Calculated properties

hcp silver (No. 194), +2% equibiaxial strain in (11-20) / r²SCAN (remark: doubtful: the k-mesh, or the interpolation on it, may be too coarse) / length of lattice vector a 2.918 Å / unit cell dimension c 4.892 Å; vs measured: unstrained Ag (P63/mmc): a = 2.93, c = 4.79 Å (diffraction)
Cu1 Hf1 Ir1 (No. 63) / rev-vdW-DF2 (remark: without LO-TO splitting) / ω_max(Γ) 234 1/cm
zinc blende boron nitride, under uniaxial strain of -0.5% in the [111] direction / r²SCAN (remark: without LO-TO splitting) / ω_max(Γ) 1057 1/cm; vs measured: unstrained BN (zinc blende (cubic), F-43m): highest zone-centre phonon 1056 cm⁻¹ (Raman scattering)
NaCl-type indium phosphide, +1% equibiaxial strain in (110) / GFN1-xTB (tight binding) (remark: without LO-TO splitting) / ω_max(Γ) 239 1/cm; vs measured: unstrained InP (zinc blende, F-43m): highest zone-centre phonon 302 cm⁻¹ (confocal micro-Raman)
Cs3 F2 H1 (No. 164) / HSE06 / calculated energy gap 4.22 eV
ordered GaSn₀.₅Ge₀.₅Se (No. 8) / HISS (remark: doubtful: it includes the strain energy of another functional's geometry) / enthalpy of mixing ΔH_mix from the R-3m end members GaGeSe and GaSnSe -7.421 meV/atom
EuPtAgGe2 (I-4m2) / HSE06 (remark: not the ground state) / cell volume per atom 20.2 Å³ per atom
BeZn2CdTe4 (P-42m) / GW (G₀W₀@r2SCAN) / calculated energy gap 2.52 eV
rhombohedral potassium niobate, under uniaxial strain of +4.5% in the [11-20] direction / PBEsol / strain energy E_s 11.62 meV/atom / stress along the uniaxial loading direction (positive for tension) 6.881 GPa
Ti4 Zn1 (No. 139), +1.2% equibiaxial strain in (100) / r²SCAN / unit cell dimension c 20.15 Å / mass density 5.078 g/cc / average nearest-neighbor distance 2.825 Å / d_min(Zn–first shell) 2.803 Å / longest center-to-vertex distance in the Zn coordination polyhedron 2.918 Å / (100) out-of-plane strain -0.948 %
Cu2 Y1 Zn3 (No. 65) / r²SCAN / E_form -0.30 eV atom⁻¹
ordered Sn₀.₅Ge₀.₅S₀.₅Se₀.₅ (No. 160), P = 0.5 GPa / WC+SOC / calculated E_g (direct) 0.249 eV